ordered Mo0.5W0.5Fe4 (space group Cmmm); DFT (r2SCAN); average DOS within approximately ±0.4 eV of the Fermi level 0.690 states/eV per atom; spin polarization ratio near the Fermi energy -5.42 %; highest Γ-point phonon frequency of the simulation cell 310.8 cm⁻¹; maximum local spin moment 2.768 μ_B; alloy formation enthalpy from the I4/mmm parent compounds MoFe4 and WFe4 0.591 meV atom⁻¹
Y2PdZnAl4 (space group Amm2); PET-OMat-S (machine-learned potential); ΔEf -0.61 eV/atom
CsBrCl2 (space group R-3m); hybrid DFT (HSE06); mean atomic volume 35.4 Å3/atom
SrPtCu4 (space group P-6m2); HISS+SOC; theoretical energy band gap 0.00 eV
Ca2CuPt3 (space group R-3m); hybrid DFT (HSE06); mean atomic volume 18.2 Å3/atom
ZnGa2SeSTe2 (space group P1), -1% biaxial strain in the (100) plane; DFT (r2SCAN); first-shell S bond distance (max.) 2.360 angstrom; perpendicular strain ε⊥ along the (100) normal 0.788 %
MgCrO4 (space group P21/c); r2SCAN+rVV10; mean atomic volume 23.9 Å3/atom [experimental value: MgCrO4 (Cmcm): volume = 11.78 Å³/atom (diffraction)]
CrCuSe4 (space group P2/m); hybrid DFT (HSE06); magnetic moment 0.00 μ_B/atom
RbAlO2 (space group I-42d); r2SCAN+D3(BJ); mean clamped-ion dielectric constant 2.718; orientationally averaged refractive index in the long-wavelength limit 1.649; linear birefringence (e-ray index minus o-ray index) -0.008
NbPt (space group P4/mmm); DFT (r2SCAN); elastic stiffness c13 177.5 GPa; elastic stiffness c33 429.8 GPa; elastic stiffness c44 158.7 GPa; νH 0.290; longitudinal wave velocity of the polycrystalline aggregate 5.280 km/s; isotropic aggregate VS 2.873 km/s
ordered Cu2ZrSe1.5S1.5 (space group Cm), -4.5% biaxial strain in the (001) plane; DFT (r2SCAN); ΔE vs. the undeformed cell 31.18 meV atom⁻¹; mean in-plane stress (negative in compression) -5.897 GPa
MgFePt2 (space group P4/mmm), +0.5% biaxial strain in the (001) plane; DFT-PBEsol; mean atomic volume 14.5 Å3/atom
PbSnS2 (space group R-3m), +1.5% biaxial strain in the (0001) plane, other dimensions held; mBJ; theoretical minimum vertical band gap 0.648 eV
Sr2RuGa (space group R3m); DFT (r2SCAN); unit cell dimension a 4.284 angstrom; unit-cell edge length c 24.92 angstrom; calculated density 4.353 g cm⁻³; average nearest-neighbour interatomic distance 2.858 angstrom
Al3NAs2 (space group I-4m2), at 8 GPa; HSEsol; theoretical minimum vertical band gap 1.164 eV
ordered Mg0.5Cd0.5PbSb2 (space group I-4); DFT (LDA); theoretical energy band gap 0.00 eV
AuBi3O6 (space group P2/m); hybrid DFT (HSE06); wavenumber of the lowest-lying optical phonon at the Brillouin zone centre (negative if imaginary) -30.48 cm⁻¹
TaWMo2As4 (space group Pmm2); vdW-DF-cx (remark: doubtful: it includes the strain energy of another functional's geometry); ΔEf -0.14 eV/atom
BP (space group P-6m2), -2% uniaxial strain along [1-100]; LMBJ; theoretical energy band gap 0.99 eV [experimental value: unstrained BP (F-43m): band gap = 2.0 eV (298 K)]
KAlSeTe (space group I212121), +2.4% uniaxial strain along [010]; r2SCAN+SOC; mean atomic volume 32.9 Å3/atom
MgAl2O4 spinel (space group Fd-3m), -1.6% biaxial strain in the (111) plane; DFT (r2SCAN); wavenumber of the lowest-lying optical phonon at the Brillouin zone centre (negative if imaginary) 264.4 cm⁻¹; average κL at 300 K 42.57 W/m·K; lattice contribution to the thermal conductivity normal to the c axis at 300 K 42.19 W/m·K; κph ∥ c at 300 K 43.34 W/m·K; orientation-averaged phonon thermal conductivity at 300 K for isotopically pure material 43.14 W/m·K [experimental value: unstrained MgAl2O4 (spinel, Fd-3m): thermal conductivity = 15.1 W/(m K) (ceramic), thermal conductivity = 0.15 W/(cm K) (single crystal, 298 K)]
HfTiAg (space group P4/nmm); hybrid DFT (HSE06); wavenumber of the lowest-lying optical phonon at the Brillouin zone centre (negative if imaginary) 73.56 cm⁻¹
ordered NiSn1.25Ge0.75 (space group P-43m); DFT (r2SCAN); unit cell dimension a 6.036 angstrom; calculated density 7.902 g cm⁻³; average nearest-neighbour interatomic distance 2.599 angstrom; distance from tin to the closest atom in its first coordination shell 2.568 angstrom; first-shell Sn bond distance (max.) 2.659 angstrom
ordered Mg0.5Cd0.5Se (space group Pmmn); hybrid DFT (HSE06); theoretical energy band gap 1.29 eV
Y2BiSbS6 (space group Pm); DFT-PBEsol (remark: doubtful); static dielectric constant ε0 28.7
Ta2NbWAg2 (space group Cmmm); DFT-PBEsol (remark: without LO-TO splitting); ω_max(Γ) 214 cm⁻¹
BaCaMgTe3 (space group Cmcm), -3% biaxial strain in the (100) plane; DFT (r2SCAN); unit cell dimension a 4.713 angstrom; cell length b 14.87 angstrom; unit-cell edge length c 11.49 angstrom; calculated density 4.822 g cm⁻³; average nearest-neighbour interatomic distance 2.945 angstrom; distance from barium to the closest atom in its first coordination shell 3.517 angstrom
NbNiCuAl (space group P-6m2); DFT (r2SCAN); ΔEf -0.30 eV/atom
Sr2PtAuN (space group P4/mmm); PET-OMat-S (machine-learned potential); elastic stiffness c44 20.17 GPa; νH 0.308; longitudinal wave velocity of the polycrystalline aggregate 3.512 km/s; isotropic aggregate VS 1.848 km/s; elastic Debye temperature θD 216.8 K
Mo2NiGa (space group F-43m), on the lattice of Fe2NiGa; hybrid DFT (HSE06) (remark: without LO-TO splitting); ω_max(Γ) 312 cm⁻¹
CsAgAlF6 (space group C2); DFT-PBEsol (remark: without LO-TO splitting); ω_max(Γ) 601 cm⁻¹
Ti2Ru (space group P-3m1); DFT (r2SCAN); magnetic moment 0.42 μ_B/atom